CHGNet 0.3.0 (machine-learned potential) gives In3Al3Sb3PAs2 (Cm) (at 2 GPa) (remark: doubtful: it relaxed to a cell whose proportions differ from the given one's by over 8%) a volume per atom of 27.1 Å³/atom.
DFT-PBE predicts that LiNiOS (R3m) (at 16 GPa) has an average DOS within approximately ±0.2 eV of the Fermi level of 0.511 states/eV per atom and an avg. Fermi velocity v_F of 2.988 10⁵ m/s.
r²SCAN+rVV10 predicts that ZrGeO4 (I-4m2) (remark: without LO-TO splitting) has an ω_max(Γ) of 742 cm⁻¹. In the lab, ZrGeO4 (I41/a) shows a highest zone-centre phonon of 802 cm⁻¹ (powder, Raman spectroscopy).
SCAN gives WC-type niobium nitride (P-6m2) an average DOS within approximately ±0.2 eV of the Fermi level of 0.088 states/eV per atom.
PBE+U gives K2MnSe2O7 (P-421m) a computed k-mesh bandgap (can be wider than the actual bandgap, values under 0.1 eV given as 0) of 1.86 eV.
SCAN predicts that HfRu2IrO8 (Pmmm) has an average DOS within approximately ±0.4 eV of the Fermi level of 0.490 states/eV per atom.
r²SCAN+D4 gives Li5BiO (F-43m) (at 2 GPa) an average electron effective mass of 0.09 m_e.
DFT-PBE gives Ni2GeSi (P21) ((001) biaxial strain, ε = +0.5%) an average DOS within approximately ±0.2 eV of the Fermi level of 0.360 states/eV per atom.
PET-OMat-S (machine-learned potential) gives BiOBr (Pnma) (+1.5% biaxial strain in the (001) plane) a strain energy per atom of 2.046 meV atom⁻¹ and an average of the two in-plane principal stresses (tension taken as positive) of 0.881 GPa.
DFT (r2SCAN) gives Zr2Ti3N5 (C2/m) (+1% uniaxial deformation along [001]) a distance from titanium to the furthest atom in its first coordination sphere of 2.235 Å and a mean transverse normal strain of -0.261 %.
DFT (LDA) gives ZnCo2Se4 (Fd-3m) (on the lattice of ZnMn2Se4) a computed energy band gap of 0.00 eV.
DFT-PBE gives tetragonal BaO2 (I4/mmm) (+1.6% biaxial strain in the (100) plane) a computed E_g^dir of 2.268 eV.
DFT-PBE predicts that HgZnSe2 (P3m1) has a frequency of the lowest Γ-point optical mode (negative values denote imaginary frequencies) of 31.47 cm⁻¹.
DFT (LDA) predicts that FeNiS4 (P2/m) has a shortest bond length from S to its first coordination sphere of 2.112 Å and a distance from sulfur to the furthest atom in its first coordination sphere of 2.296 Å.
DFT (LDA) predicts that zinc telluride (-4.5% uniaxial deformation along [110]) has a computed E_g^dir of 0.681 eV. As measured, unstrained ZnTe (F-43m) has a band gap of 2.39 eV (2 K).
revTPSS predicts that LiAgClBr (P4/mmm) ((100) in-plane biaxial strain of +2.4%, no out-of-plane cell relaxation) has a computed E_g^dir of 3.202 eV.